Computed values

In2AlP2Sb (space group P3m1) by MACE-MPA-0 (machine-learned potential) -> volume 27.2 Å³ per atom
BaB2HfO6 (space group R-3), under uniaxial strain of +1% in the [11-20] direction by r2SCAN meta-GGA -> volume 13.0 Å³ per atom [lab value: unstrained BaB2HfO6 (R3c): volume = 13.00 Å³/atom (295 K, diffraction)]